Task: estimate the PET-OMat-S (machine-learned potential) result for hexagonal Ni₈PdAu₃ (P6̄m2).
Answer: heat of formation 0.2 eV/atom

Task: estimate the r2SCAN result for Ca3Sc2O6 (I4/mmm).
Answer: heat of formation -3.4 eV/atom

Q: What does PBEsol give for hexagonal Ca₃Ta₂O₃S₄ (P6₃)?
A: The heat of formation is -2.2 eV/atom.

Q: What does r2SCAN give for In2BN2Sb (P3m1) (remark: doubtful: it includes the strain energy of another functional's geometry)?
A: The heat of formation is 0.2 eV/atom.

Task: estimate the HSE06 result for orthorhombic TaPd₃Si₅ (Imm2) (remark: doubtful: it includes the strain energy of another functional's geometry).
Answer: heat of formation -0.2 eV/atom

Task: estimate the PET-OMat-S (machine-learned potential) result for tetragonal Zr₈Cu₂GaPd (P422).
Answer: heat of formation -0.3 eV/atom

Q: What does r2SCAN give for tetragonal Ni₂AgAl₄ (I4mm)?
A: The heat of formation is -0.3 eV/atom.

Task: estimate the HSE06 result for orthorhombic Zr₂Ag₂In₃Sn (Fmmm).
Answer: heat of formation -0.3 eV/atom

Q: What does optB86b-vdW give for orthorhombic Pt₂CoPdNi₄Si₄ (Amm2) (remark: doubtful: it includes the strain energy of another functional's geometry)?
A: The heat of formation is -0.6 eV/atom.

Task: estimate the PBEsol result for rhombohedral NaSn₂As₂ (R3̄m).
Answer: heat of formation -0.3 eV/atom

Task: estimate the mBEEF result for monoclinic Pb₂HgS₂Cl₂ (C2/m) (remark: doubtful: it includes the strain energy of another functional's geometry).
Answer: heat of formation -0.7 eV/atom

Q: What does TM give for monoclinic TiNi₂Al₅ (Cm) (remark: doubtful: it includes the strain energy of another functional's geometry)?
A: The heat of formation is -0.3 eV/atom.

Q: What does PBEsol give for trigonal Co₇RhNi₂ (P3m1)?
A: The heat of formation is 0.0 eV/atom.

Q: What does PET-OMat-S (machine-learned potential) give for YSc4N5 (R-3m)?
A: The heat of formation is -1.9 eV/atom.

Q: What does mBEEF give for Fe2Au6Cu (C2/m) (remark: doubtful: it includes the strain energy of another functional's geometry)?
A: The heat of formation is 0.0 eV/atom.

Task: estimate the SCAN result for hexagonal PtTe₂ (P6₃mc) (remark: doubtful: it includes the strain energy of another functional's geometry).
Answer: heat of formation -0.5 eV/atom
Experiment gives PtTe2 (P-3m1) a formation enthalpy of -81 kJ/mol (powder, 298.15 K, calorimetry).

Q: What does PET-OMat-S (machine-learned potential) give for CsNa2AsSe4 (I-42m)?
A: The heat of formation is -0.7 eV/atom.

Q: What does SevenNet-l3i5 (machine-learned potential) give for ScIn2Te4 (Imma)?
A: The heat of formation is -0.6 eV/atom.

Q: What does HSE06 give for orthorhombic CuAsS (Pbcn) (remark: doubtful: it includes the strain energy of another functional's geometry)?
A: The heat of formation is -0.3 eV/atom.
When CuAsS (Pnma) is measured, the formation enthalpy is -64.11 kJ/mol (298 K, EMF with Cu+ solid electrolyte).

Task: estimate the SevenNet-0 (machine-learned potential) result for orthorhombic NiPd₃Au₃Al (C222) (remark: doubtful: it relaxed to a cell whose proportions differ from the given one's by over 8%).
Answer: heat of formation -0.3 eV/atom

Task: estimate the PET-OMat-S (machine-learned potential) result for orthorhombic Co₂PtNiSi₄ (Amm2).
Answer: heat of formation -0.5 eV/atom

Q: What does optB88-vdW give for CrCo3S4 (P-43m)?
A: The heat of formation is -0.6 eV/atom.

Task: estimate the rVV10 result for 2H-TaS₂.
Answer: heat of formation -1.1 eV/atom
Measurements on it find a formation enthalpy of -354 kJ/mol (powder, Kubaschewski's thermochemical tables).

Task: estimate the LDA result for half-Heusler URhSb.
Answer: heat of formation -0.3 eV/atom